GGA-PBEsol gives a 2D sheet of Nb2PdS3Se3 (+1.2% biaxial strain in its plane) an electronic DOS in a window of about ±0.2 eV centered on the Fermi energy of 0.177 states/eV per atom, an E_strained − E_unstrained of 2.432 meV/atom and an average in-plane stress σ_2D (+ tensile, − compressive) of 1.146 N/m.
rSCAN predicts that LuGa2AlO6 in Cm (remark: doubtful: the pseudopotential, basis or grid may have caused an error) has a computed minimum direct band gap of 3.293 eV.
PET-MAD-S 1.6 (machine-learned potential) gives ZrHf4N5 in I4/mmm an E_form of -1.92 eV/atom.
GGA-PBE predicts that NiBaGe in Pnma has an atomic volume of 25.4 Å³ per atom. When NiBaGe (Pnma) is measured, the volume is 25.03 Å³/atom (293 K, diffraction).
GGA-PBE gives In4Fe2Lu5 in Pbam an E_form of -0.30 eV/atom.
PBE+U gives SnNiOF5 in C2/m a net magnetization of 0.38 μB/atom.
GGA-PBE predicts that Mg3N2O8 in P21/c (+2% uniaxial strain along [001]) (remark: doubtful) has a hole effective mass (harmonic mean over directions) of 7.672 mₑ.
GGA-PBE gives GaAg2Ba in R-3m a computed energy gap of 0.00 eV.
DFT-LDA predicts that BiLiS2 in P3m1 (at 6 GPa) has an atomic volume of 23.4 Å³ per atom.
PET-OMat-S (machine-learned potential) predicts that chalcopyrite BeGeP2 (+3% uniaxial strain along [001]) has an E_strained − E_unstrained of 6.142 meV/atom and a uniaxial stress (+ tensile, − compressive) of 3.735 GPa.
PET-OMat-S (machine-learned potential) predicts that Ga2PSb in R3m has an atomic volume of 25.3 Å³ per atom.
GGA-PBEsol gives PtPdTe2 in P-3m1 (+2.4% uniaxial strain along [1-100]) an electronic DOS in a window of about ±0.2 eV centered on the Fermi energy of 0.504 states/eV per atom, an E_strained − E_unstrained of 2.081 meV/atom and a uniaxial stress (+ tensile, − compressive) of 1.403 GPa.
r²SCAN predicts that CaF2 in Fm-3m (+1.5% uniaxial strain along [110], other dimensions held) has a computed minimum direct band gap of 8.114 eV. In experiments on unstrained CaF2 (Fm-3m), the smallest direct gap is 12.1 eV (far-UV reflectance).
r²SCAN+rVV10 gives VMo3Se4Te4 in Cm (+0.5% uniaxial strain along [100]) a unit-cell edge length a of 27.77 angstrom, a unit-cell parameter b of 3.433 angstrom, a unit cell dimension c of 5.956 angstrom, a ρ of 6.957 g/cc, an average distance from each atom to its closest neighbor of 2.582 angstrom and a smallest first-neighbour distance of selenium of 2.493 angstrom.
PBE+D3(BJ) predicts that W4S5Se3 in Cm (-1% uniaxial strain along [001]) has a computed minimum direct band gap of 1.170 eV.
PET-OMAD-S (machine-learned potential) gives Co4GeSi3 in R3 (+1% biaxial strain in the (0001) plane) an E_strained − E_unstrained of 2.539 meV/atom and an average in-plane normal stress (+ tensile, − compressive) of 3.705 GPa.
GGA-PBE gives NbTaN2 in P321 (+1.5% uniaxial strain along [1-100]) an electronic DOS in a window of about ±0.4 eV centered on the Fermi energy of 0.121 states/eV per atom.
GGA-PBE predicts that SnBi2SrO6 in R32 has an E_form of -1.48 eV/atom.
r²SCAN gives In2GeSiO7 in Cm (-1.5% biaxial strain in the (001) plane) an electron effective mass of 0.32 mₑ.
GGA-PBEsol gives TlCu2Se2 in I4/mmm (+2.4% biaxial strain in the (100) plane) a unit cell dimension c of 14.47 angstrom, a ρ of 7.822 g/cc, an average distance from each atom to its closest neighbor of 2.628 angstrom, a smallest first-neighbour distance of thallium of 3.388 angstrom, a distance from thallium to the furthest atom in its first coordination sphere of 3.388 angstrom and a relative change in the (100) interplanar spacing of -1.913 %. In the lab, unstrained TlCu2Se2 (I4/mmm) shows a = 3.857, c = 14.038 Å.
MACE-MPA-0 (machine-learned potential) predicts that HfSi4C3Ge2 in P3m1 has a single-crystal elastic constant C11 of 216.7 GPa, a single-crystal elastic constant C12 of 122.7 GPa, a single-crystal elastic constant C13 of 81.92 GPa, a single-crystal elastic constant C33 of 257.4 GPa and a single-crystal elastic constant C44 of -241.3 GPa.
GGA-PBE gives HfTa2ZrSi4 in Pmm2 (-2% biaxial strain in the (001) plane) (remark: doubtful) an E_strained − E_unstrained of 6.297 meV/atom.
GGA-PBEsol predicts that VHfN2 in P-6m2 (+2.4% biaxial strain in the (0001) plane, other dimensions held) (remark: without LO-TO splitting) has a highest optical phonon frequency at Γ of 633 cm⁻¹.
GGA-PBE gives ReMoO6 in P4mm a single-crystal elastic constant C33 of 198.6 GPa, a single-crystal elastic constant C44 of 61.54 GPa, a Poisson's ratio (Hill) of 0.279, a polycrystalline longitudinal elastic wave velocity v_l of 7.262 km/s, a polycrystalline transverse sound velocity of 4.021 km/s and a Debye characteristic temperature from elastic data of 556.6 K.